URuB4 in Cmmm, (010) surface, 9.3 Å film | DFT (r2SCAN) | E_vac − E_F: 3.1 eV
LaZnSi in I-4m2, (100) surface, 6.3 Å film | DFT (LDA) (remark: doubtful: it includes the strain energy of another functional's geometry) | surface energy γ: 1.4 J/m²
CaPdGa11 in P-1, neutral Ga vacancy (7-fold site), 26-atom cell | WC | density of electronic states g(E) within roughly 0.4 eV on either side of the Fermi level: 0.366 states/eV per atom
bismuth oxyselenide (Bi2O2Se) in I4/mmm, No. 139 | SG4 | V/N: 18 Å³/atom; vs lab value: volume 18.49 Å³/atom (diffraction)